formula; space group; system; method; remark; result; measured
Ca2AlTaO6; Fm-3m; -; r²SCAN+D3(BJ); without LO-TO splitting; highest phonon wavenumber at q = 0 (without LO–TO splitting) 937 cm^-1; -
monoclinic BiLaNa₂TeS₃; Pm; -; GGA-PBEsol; -; E_form -1.2 eV per atom; -
cubic In₂V₆N; Fm3̄m; -; GGA-PBEsol; -; "mass per unit volume 7.530 g/cm^3; average nearest-neighbour interatomic distance 2.200 angstrom; unit-cell parameter a 7.854 angstrom; average V-site bond length (first coordination sphere) 2.035 angstrom"; -
trigonal AlIn₅As₂Sb₄; P3m1; -; GGA-PBEsol; -; "C44 19.69 GPa; ν (Hill average) 0.300; Vickers hardness predicted by an empirical model 3.298 GPa; polycrystalline longitudinal sound velocity 3.746 km/s; polycrystalline transverse sound velocity 2.003 km/s; θD from elastic constants 211.0 K"; -
monoclinic ordered CaLaAgSe₀.₅S₂.₅; Cm; -; GGA-PBEsol; -; lowest zone-centre optic mode frequency (negative when imaginary) 33.04 cm^-1; -
B2 CuPd; Pm3̄m; -; r²SCAN; -; ρ(300 K) 4 μΩ·cm; resistivity 5.48 μΩ cm (polycrystal, 295 K, resistometry)
rhombohedral ordered Ga₀.₆Al₀.₄As₀.₈Sb₀.₂; R3m; -; r²SCAN; without LO-TO splitting; highest phonon wavenumber at q = 0 (without LO–TO splitting) 372 cm^-1; -
orthorhombic HgCa₂F₆; Immm; -1.2% biaxial strain in the (001) plane; GGA-PBEsol; -; atomic volume 13 Å^3/atom; -
trigonal ordered Mg₀.₅Hg₀.₅S₀.₂₅Se₀.₇₅; P3m1; on the lattice of Cd2Hg2SSe3; HSE; -; calculated E_gap 0.9 eV; -
monoclinic YNa₂SbSe₄; P2/m; -; r²SCAN; -; "lowest zone-centre optic mode frequency (negative when imaginary) 35.92 cm^-1; average ε∞ 7.502; orientationally averaged refractive index in the long-wavelength limit 2.739"; -
triclinic KSO₄; P1̄; -; HSE; doubtful: it relaxed to a cell whose proportions differ from the given one's by over 8%; atomic volume 16 Å^3/atom; volume 14.60 Å³/atom (diffraction)
VZn2Ga; C2/m; -; v2-sregTM; -; calculated E_gap 0.0 eV; -
Mo3Cr; Immm; -; r²SCAN; -; "mass per unit volume 9.626 g/cm^3; average nearest-neighbour interatomic distance 2.656 angstrom; unit-cell parameter a 3.086 angstrom; lattice parameter b 4.364 angstrom; lattice constant c 8.704 angstrom; mean distance between the molybdenum site and the 14 closest atoms 2.848 angstrom"; -
rhombohedral Ga₂In₃N₄As; R3m; -; WC; -; E_form -0.2 eV per atom; -
tetragonal AlAuSe₂; P4₂/m; -; PET-MAD-S 1.6 (machine-learned potential); -; "lowest zone-centre optic mode frequency (negative when imaginary) 43.98 cm^-1; mean κ_lat (T = 300 K) 1.779 W/m·K; phonon thermal conductivity κph in the plane normal to c at 300 K 0.842 W/m·K; c-axis lattice thermal conductivity at 300 K 3.653 W/m·K; κl,avg (300 K, no isotope scattering) 1.794 W/m·K"; -
monoclinic Pd₁₀TaZr; C2/m; -; HSE; -; calculated E_gap 0.0 eV; -